DFT results

Q: What does WC give for cubic rhenium trioxide (Pm-3m) (+1.5% biaxial strain in the (110) plane, other dimensions held) (remark: without LO-TO splitting)?
A: The highest optical phonon frequency at Γ is 693 cm⁻¹.

Q: What does DFT-PBEsol give for monoclinic ordered Mg0.5Hg0.25Zn0.25Se (Cm)?
A: The cell parameter a is 15.44 Å, the cell length b is 4.184 Å, the c-axis lattice parameter is 7.217 Å, the theoretical density is 5.062 g/cm³, the mean nearest-neighbor separation is 2.519 Å and the angle between the a and c axes of the conventional cell is 117.5 deg.

Q: What does DFT-PBE give for Hf2TaNbC4 (C2/m)?
A: The formation enthalpy is -0.86 eV/atom.

Task: estimate the DFT-PBE result for trigonal AuCu2Sn3 intermetallic (P-3m1).
Answer: formation enthalpy 0.00 eV/atom

Q: What does DFT-PBE give for GeTi2O6 (C222) (remark: without LO-TO splitting)?
A: The highest optical phonon frequency at Γ is 968 cm⁻¹.

Task: estimate the DFT (LDA) result for orthorhombic ordered TiNCl0.5Br0.5 (Pmm2).
Answer: Hill shear modulus 43.75 GPa, Young's modulus (Voigt–Reuss–Hill average) 106.9 GPa and Poisson's ratio (Voigt–Reuss–Hill average) 0.221

Task: estimate the DFT (LDA) result for GeBr4 (P21/c) (at 3 GPa).
Answer: calculated direct band gap 2.612 eV

Task: estimate the DFT (LDA) result for orthorhombic ordered Sn0.125Si0.375Ge0.5 (Pmm2) (+2% biaxial strain in the (001) plane).
Answer: strain energy per atom 7.078 meV per atom and half-trace of the in-plane stress tensor (compression negative) 2.457 GPa

Task: estimate the DFT-PBE result for δ-molybdenum mononitride (P6_3mc) (-3.6% biaxial strain in the (0001) plane).
Answer: cell parameter a 5.543 Å, c-axis lattice parameter 5.795 Å, theoretical density 9.473 g/cm³, mean nearest-neighbor separation 2.134 Å, minimum first-shell coordination distance d_min of N 2.121 Å and distance from nitrogen to the furthest atom in its first coordination sphere 2.199 Å
As measured, unstrained MoN (hexagonal) has a density of 9.2 g/cm³ (298 K). As measured, unstrained MoN (hexagonal, P63mc) has a = 5.725, c = 5.608 Å (superstructure cell with doubled axes).

Task: estimate the HSE06@PBE result for monoclinic ordered Al0.5Ga0.5P0.5Sb0.5 (Pm).
Answer: calculated VBM–CBM gap 0.95 eV

Q: What does DFT-PBEsol give for B11 TiAg (P4/nmm)?
A: The cell parameter a is 2.876 Å, the c-axis lattice parameter is 8.038 Å, the theoretical density is 7.776 g/cm³, the mean nearest-neighbor separation is 2.823 Å, the minimum first-shell coordination distance d_min of Ti is 2.769 Å and the distance from titanium to the furthest atom in its first coordination sphere is 2.894 Å.
Experimentally, it has a = 2.903 Å.

Q: What does PET-OMat-S (machine-learned potential) give for Zr5C3Si2 (R-3m)?
A: The formation enthalpy is -0.84 eV/atom.

Q: What does PET-MAD-S 1.6 (machine-learned potential) give for rhombohedral ordered LiTa0.5Nb0.5O3 (R3) (-1.2% biaxial strain in the (0001) plane)?
A: The strain energy per atom is 3.452 meV per atom and the half-trace of the in-plane stress tensor (compression negative) is -4.178 GPa.

Q: What does DFT-PBEsol give for alpha-PbO2-type tin dioxide?
A: The Hill shear modulus is 80.89 GPa, the Young's modulus (Voigt–Reuss–Hill average) is 211.4 GPa, the total energy with respect to the rutile-type structure is 14.18 meV per atom, the Poisson's ratio (Voigt–Reuss–Hill average) is 0.307, the longitudinal wave speed cL in a polycrystal is 6.455 km s⁻¹ and the speed of sound (shear waves, polycrystal) is 3.407 km s⁻¹.
Experimentally, SnO2 (P42/mnm) has a Young's modulus of 263 GPa (298 K) and a Poisson's ratio of 0.29 (single crystal, Voigt-Reuss-Hill average of ultrasonic elastic constants). Experimentally, SnO2 (cassiterite (rutile structure), P42/mnm) has a shear modulus of 101.8 GPa (298 K, isotropic average). Experimentally, SnO2 (rutile, P42/mnm) has a longitudinal speed of sound of 7.02 km/s and a transverse speed of sound of 3.84 km/s.

Task: estimate the PBE+D3(BJ) result for tetragonal ordered SbOBr0.5I0.5 (P4mm).
Answer: volume 21.3 Å³ per atom

Task: estimate the DFT (LDA) result for Mo2TiNbN4 (Pmmm) (on the lattice of Hf2TiNbN4).
Answer: calculated VBM–CBM gap 0.00 eV

Q: What does MEAM (force field) give for orthorhombic Co2Pd intermetallic (Immm) (-1.5% biaxial strain in the (001) plane)?
A: The strain energy per atom is 7.152 meV per atom and the half-trace of the in-plane stress tensor (compression negative) is -6.103 GPa.

Q: What does PET-MAD-S 1.6+D3(BJ) (machine-learned potential) give for rhombohedral GaLaO3 (+1.2% biaxial strain in the (0001) plane) (remark: without LO-TO splitting)?
A: The highest optical phonon frequency at Γ is 692 cm⁻¹.

Q: What does DFT-PBEsol give for a sheet of SiPH6F?
A: The CBM effective mass is 0.48 mₑ.

Q: What does DFT-PBEsol give for tetragonal tungsten disulfide (P4_2/mnm)?
A: The D(E) averaged from about 0.2 eV below to about 0.2 eV above EF is 0.517 states/eV per atom.

Q: What does DFT-PBE give for SiGe (P3m1) (-1% uniaxial strain along [1-100]) (remark: without LO-TO splitting)?
A: The highest optical phonon frequency at Γ is 463 cm⁻¹.
When Si0.5Ge0.5 (diamond-type random alloy, Fd-3m) is measured, the highest zone-centre phonon is 490 cm⁻¹ (film, 300 K, Raman scattering).

Q: What does EDIP (force field) give for 4H-silicon carbide (+2% uniaxial strain along [0001])?
A: The strain energy per atom is 5.197 meV per atom and the uniaxial stress σ (positive in tension) is 8.057 GPa.

Task: estimate the DFT-PBE result for trigonal cesium silver oxide (CsAg3O2) (P-3m1).
Answer: mean nearest-neighbor separation 2.358 Å, cell parameter a 5.800 Å and average distance from the Ag site to its 2 nearest neighbors 2.086 Å

Q: What does DFT (LDA) give for gamma-InSe (R3m)?
A: The volume is 27.5 Å³ per atom.